Formula  Space group  Case  Theory  Remark  Result  measured
R8 Si  R-3  -0.5% uniaxial strain along [0001]  PET-OMAD-S (machine-learned potential)  -  volume per atom 17.6 Å3/atom  unstrained Si (Fd-3m): volume = 20.02 Å³/atom (diffraction)
KLaRu$_2$O$_6$  Amm2, orthorhombic  -  GGA-PBEsol  without LO-TO splitting  highest phonon wavenumber at q = 0 (without LO–TO splitting) 786 cm^-1  -
PbSnAs$_2$  R3m, rhombohedral  at 4 GPa  LDA  -  volume per atom 29.4 Å3/atom  -
PtCu6  R-3m  at 2.5 GPa  r²SCAN  -  volumetric change -1.386 %  -
InAlO3  C2/m  -  MACE-MPA-0 (machine-learned potential)  -  lowest ω$_{opt}$(Γ) (< 0 if imaginary) -30.49 cm^-1  -
Mg2Zn2SeTe3  Fmm2  -1.5% uniaxial strain along [100]  r²SCAN  -  lattice constant a 8.535 Å; unit cell dimension b 8.724 Å; length of lattice vector c 12.51 Å; theoretical density 4.572 g/cm3; ⟨d$_{NN}$⟩ 2.577 Å; minimum first-shell distance around Zn 2.497 Å  -
Cd$_3$SeTe$_2$  Imm2, orthorhombic  +1.5% biaxial strain in the (010) plane, other dimensions held  r²SCAN  -  calculated min. direct gap 0.931 eV  -
GdCuSb2  P4/nmm  -0.5% biaxial strain in the (100) plane  GGA-PBE  -  volume per atom 23.2 Å3/atom  -